First-principles data

Q: What does DFT-r2SCAN give for BaTa2O6 in P-31m (+3% biaxial strain in the (11-20) plane)?
A: The min. optical phonon freq. at Γ (imag. as negative) is 15.48 1/cm, the average high-frequency dielectric constant is 3.636 and the long-wavelength index of refraction (isotropic average) is 1.907.

Q: What does MACE-MPA-0 (machine-learned potential) give for Pd₂P₄SO₁₁ in P2, #3?
A: The Debye temperature from elastic constants is 350.4 K.

Task: estimate the DFT-r2SCAN result for InRh₂Fe in P4/mmm, #123 (at 9 GPa).
Answer: N(E) within ~0.2 eV of EF 0.573 states/eV per atom, avg. Fermi velocity vF 3.358 10⁵ m/s, spin polarisation near the Fermi level -44.76 % and maximum spin magnetic moment on a single atom 3.436 Bohr magnetons

Q: What does r2SCAN+D3(BJ) give for TiHfGe₂C₄ in P3m1, #156?
A: The min. optical phonon freq. at Γ (imag. as negative) is 52.54 1/cm, the average high-frequency dielectric constant is 11.31 and the long-wavelength index of refraction (isotropic average) is 3.362.

Task: estimate the B3PW91 result for B₇NP₆ in I4̄m2, #119.
Answer: theoretical smallest direct gap 1.802 eV

Q: What does MS2 give for Y2PtAl3 in R-3m?
A: The volume is 19.1 Å3/atom.

Task: estimate the DFT-r2SCAN result for FeTlS₂ in C2/m, #12 (remark: not the ground state; doubtful).
Answer: theoretical band gap 0.00 eV

Q: What does DFT-r2SCAN give for ZnSr₂BaSi₂O₈ in P3̄m1, #164?
A: The εs is 17.1.

Measurements on Al0.4Ga0.6N (alloy, wurtzite, P63mc) find a band gap of 4.22 eV (film, 295 K, optical transmission).
Q: What does DFT-r2SCAN give for Al₂Ga₃N₅ in I4̄m2, #119?
A: The theoretical smallest direct gap is 2.969 eV.

Q: What does DFT-HSE06 give for ZnScInO₄ in R3m, #160 (on the lattice of InGaZnO4)?
A: The theoretical band gap is 3.78 eV.

Q: What does DFT-r2SCAN give for Al₉Y₂Ca in R3̄m, #166?
A: The ΔHf is -0.37 eV atom⁻¹.

Q: What does DFT (LDA) give for BiAlGaSb in Cc, #9 (remark: doubtful: it includes the strain energy of another functional's geometry)?
A: The mixing enthalpy with respect to I4̄2d GaAlBi₂ and I4̄2d GaAlSb₂ is 3.031 meV atom⁻¹.

Q: What does DFT-PBEsol give for In2Si2S3O3 in P1 (+2% uniaxial strain along [001]) (remark: without LO-TO splitting)?
A: The ω_max(Γ) is 849 1/cm.

Q: What does HSE12 give for CuRhTiSi₂ in I4̄m2, #119 (on the lattice of ZrRhCuSi2)?
A: The N(E) within ~0.2 eV of EF is 0.351 states/eV per atom.

Task: estimate the DFT-PBEsol result for Zn₃CuTe₄ in P4̄3m, #215 (-2% biaxial strain in the (110) plane) (remark: without LO-TO splitting).
Answer: ω_max(Γ) 197 1/cm

Task: estimate the SevenNet-l3i5 (machine-learned potential) result for Al₄PtLaGe₂ in R3̄m, #166.
Answer: bulk modulus B0 90 GPa

Q: What does DFT-PBEsol give for V5Pb in Cmmm?
A: The N(E) within ~0.2 eV of EF is 0.918 states/eV per atom.

Task: estimate the TPSS result for ReTe2 in P-6m2 (remark: doubtful: it includes the strain energy of another functional's geometry).
Answer: ΔHf 0.23 eV atom⁻¹

Task: estimate the DFT-PBEsol result for CuAgYMg in F4̄3m, #216.
Answer: volume 19.2 Å3/atom

Task: estimate the optPBE-vdW result for In2AlP3 in Cm.
Answer: ΔHf -0.06 eV atom⁻¹

Q: What does DFT (LDA) give for Al₂Ta in P6/mmm, #191?
A: The N(E) within ~0.2 eV of EF is 0.660 states/eV per atom and the avg. Fermi velocity vF is 3.961 10⁵ m/s.

Task: estimate the DFT-HSE06 result for ZnMg₄O₅ in R3̄m, #166 (+1.6% biaxial strain in the (0001) plane, other dimensions held).
Answer: theoretical smallest direct gap 5.092 eV

Task: estimate the DFT-HSE06 result for BaIn2 in Fd-3m (remark: doubtful: it includes the strain energy of another functional's geometry).
Answer: ΔHf -0.51 eV atom⁻¹

Q: What does DFT-PBEsol give for CdMg2Se3 in Immm?
A: The volume is 21.0 Å3/atom.

Q: What does DFT-HSE06 give for GeB2Se4 in I422?
A: The theoretical smallest direct gap is 2.067 eV.

Task: estimate the DFT-HSE06 result for VFe4AlSi2 in R-3m (-0.75% biaxial strain in the (10-10) plane).
Answer: strain perpendicular to the (101̄0) plane 0.418 %

Task: estimate the DFT-PBEsol result for BiY₃Ba₄O₁₀ in P1, #1.
Answer: min. optical phonon freq. at Γ (imag. as negative) 35.03 1/cm, average high-frequency dielectric constant 3.990 and long-wavelength index of refraction (isotropic average) 1.998

Q: What does DFT-r2SCAN give for AuTiZr₂ in P4₂/mmc, #131?
A: The N(E) within ~0.2 eV of EF is 0.971 states/eV per atom.

Task: estimate the HSE06+BSE result for double perovskite TaScBa₂O₆.
Answer: Eb (lowest direct exciton) 0.437 eV and n(589 nm) with excitonic effects 2.247

Q: What does PET-OMat-S (machine-learned potential) give for GaAlAu₄Mg₂Ca₂ in C222, #21 (remark: without LO-TO splitting)?
A: The ω_max(Γ) is 297 1/cm.

Q: What does PBEsol+D3(BJ) give for Ga₂BaS₂Te₂ in Cccm, #66?
A: The direction-averaged hole mass mh (harmonic mean) is 0.643 m_e.

Task: estimate the DFT (LDA) result for zinc blende BiIn.
Answer: N(E) within ~0.4 eV of EF 0.118 states/eV per atom